Computed values

monoclinic Co2AuBi (P21), at 4 GPa by r²SCAN → total magnetic moment per atom 0.8 μB/atom
cubic Fe13Sn3 (Pm-3m), at 10 GPa by GGA-PBE → total magnetic moment per atom 1.7 μB/atom
T′-praseodymium cuprate, +1.6% biaxial strain in the (001) plane by GGA-PBE → total magnetic moment per atom 0.5 μB/atom
GdGaAl2O6 (Cm) by GGA-PBEsol → total magnetic moment per atom 0.7 μB/atom
L21 TiCo2Mn by DFT-LDA → total magnetic moment per atom 1.2 μB/atom
tetragonal LiMnVF6 (P42nm) by HSE → total magnetic moment per atom 0.8 μB/atom
orthorhombic Sr2Cr2O5 (Pbam) by PBE+U → total magnetic moment per atom 0.0 μB/atom
monoclinic nickel(II) tungstate, +3% uniaxial strain along [100], other dimensions held by BLYP (remark: not the ground state) → total magnetic moment per atom 0.3 μB/atom
trigonal cobalt dichloride (CoCl2) (P-3m1) by DFT-LDA → total magnetic moment per atom 1.0 μB/atom
tetragonal TiAgCoAl (P4mm) by rSCAN → total magnetic moment per atom 0.3 μB/atom
L10 FePt (P4/mmm), at 10 GPa by GGA-PBE → total magnetic moment per atom 1.6 μB/atom; vs experiment: FePt (P4/mmm) at ambient pressure: net moment = 1.7 μB/atom
Co2Pt2PdNi (C2/m), -0.5% biaxial strain in the (001) plane by GGA-PBE → total magnetic moment per atom 0.9 μB/atom
CdI2-type ferrous bromide (P-3m1) by PW91 → total magnetic moment per atom 1.3 μB/atom; vs experiment: saturation moment per atom = 1.416 μB (in a saturating field, 4.2 K, magnetization above the metamagnetic transition at 3.15 T)
orthorhombic Rb2VPAs (Immm) by GGA-PBE → total magnetic moment per atom 0.4 μB/atom
monoclinic WTi2VO8 (C2/m), -0.5% biaxial strain in the (010) plane by GGA-PBE → total magnetic moment per atom 0.2 μB/atom
cubic Mn6Au8Zn15 (Fm-3m) by GGA-PBE → total magnetic moment per atom 0.8 μB/atom
monoclinic NaMn2SnF9 (C2/c) by r²SCAN → total magnetic moment per atom 0.6 μB/atom
MnTe (P63/mmc), -2% uniaxial strain along [11-20] by DFT-LDA (remark: not the ground state) → total magnetic moment per atom 1.7 μB/atom
orthorhombic Fe7Pd (Cmmm) by DFT-LDA → total magnetic moment per atom 2.1 μB/atom
cubic Mo3Fe3C (Fd-3m) by GGA-PBE → total magnetic moment per atom 0.1 μB/atom
MnB2 (P6/mmm) by AM05 (remark: not the ground state) → total magnetic moment per atom 0.6 μB/atom; vs experiment: saturation moment per atom = 0.0833 μB (AlB2 type, bulk magnetic measurements)
LaMnSi2 (Cmcm), -3% biaxial strain in the (100) plane by DFT-LDA → total magnetic moment per atom 0.4 μB/atom; vs experiment: unstrained LaMnSi2 (Cmcm): saturation moment per atom = 0.45 μB (powder, 4.2 K, magnetisation extrapolated to infinite field)
rhombohedral EuHfP2 (R-3m), at 1.5 GPa by LDA+U → total magnetic moment per atom 1.7 μB/atom
tetragonal Cu2CoSiS4 (I-42m), +1.6% biaxial strain in the (001) plane by r²SCAN → total magnetic moment per atom 0.0 μB/atom
orthorhombic FeIr2NbO8 (Imm2) by GGA-PBEsol → total magnetic moment per atom 0.1 μB/atom
MnS2 (Pa-3), on the lattice of MnSe2 by HSE → total magnetic moment per atom 1.0 μB/atom
CaZrMn2Co2 (Imm2) by r²SCAN (remark: doubtful: it relaxed to a cell whose proportions differ from the given one's by over 8%) → total magnetic moment per atom 1.3 μB/atom
GdCuSn (P63mc), -1% uniaxial strain along [1-100] by GGA-PBE → total magnetic moment per atom 2.3 μB/atom
Cr3CoS4Br4, two-dimensional (2D) nanosheet, -1.2% uniaxial strain along a shortest lattice vector by GGA-PBEsol → total magnetic moment per atom 0.8 μB/atom
SnZnTiTe4 (R3m) by rVV10 → total magnetic moment per atom 0.0 μB/atom
orthorhombic Fe5Co3PtNi (Amm2), +1% biaxial strain in the (001) plane by GGA-PBE → total magnetic moment per atom 1.9 μB/atom
hexagonal AsVSe4 (P-6m2), on the lattice of SbVSe4 by PBE+D3(BJ) → total magnetic moment per atom 0.2 μB/atom